Simulation summary

When FeCoC2O6 (R-3, rhombohedral) is calculated with PBEsol (remark: doubtful: it includes the strain energy of another functional's geometry), the formation energy is -1.18 eV per atom.
We ran r2SCAN on cubic PbTiO3 and found that its shear modulus (Hill average) is 103.5 GPa, its Young's modulus (Hill average) is 263.2 GPa, its elastic constant C11 is 320.9 GPa, its elastic constant C12 is 128.4 GPa and its elastic constant C44 is 108.6 GPa. Experiment gives it a C11 of 234 GPa (cubic paraelectric, 783 K) and a C44 of 62 GPa (cubic paraelectric, 783 K). Experiment gives PbTiO3 (P4mm) a Young's modulus of 81 GPa (298 K).
We ran MACE-MPA-0 (machine-learned potential) on InGaAl2Se6 (R3) and found that its formation energy is -0.57 eV per atom.
We ran LAK on AlInO3 (R3c, rhombohedral) and found that its mean electron effective mass is 0.32 electron masses.
When In3GaN3As (P3m1, trigonal) (under biaxial strain of +2% in the (11-20) plane) is calculated with PBE, the calculated band gap is 0.00 eV.
When MgCdSSe (P3m1) is calculated with vdW-DF-cx, the calculated band gap is 1.50 eV.
We ran MACE-MPA-0 (machine-learned potential) on HfZrW4 (F-43m) (+1.5% biaxial strain in the (001) plane) and found that its energy relative to the unstrained cell is 8.163 meV/atom and its mean in-plane stress, positive in tension is 4.620 GPa.
We ran PBE on RuMn3O8 (Pm, monoclinic) (remark: not the ground state; doubtful) and found that its volume is 10.7 Å³ per atom.
We ran PBEsol on A15 Nb3Sn and found that its volume is 18.2 Å³ per atom. When it is measured, the volume is 18.49 Å³/atom (diffraction).
When CuSbS2 (C2/m, monoclinic) is calculated with PBE, the density of states at the Fermi level is 0.127 states/eV per atom.
We ran r2SCAN on LuRu3C (Pm-3m, cubic) and found that its lattice constant a is 4.106 Å, its density is 11.76 g/cm³, its mean distance to the nearest neighbour is 2.223 Å, its shortest distance from Lu to its first shell of neighbours is 2.903 Å and its longest distance from Lu to its first shell of neighbours is 2.903 Å. When it is measured, a = 4.106 Å (powder).
When ordered InTe0.25Se0.5S0.25 (P3m1, trigonal) is calculated with PBE+D4, the bulk modulus is 28 GPa.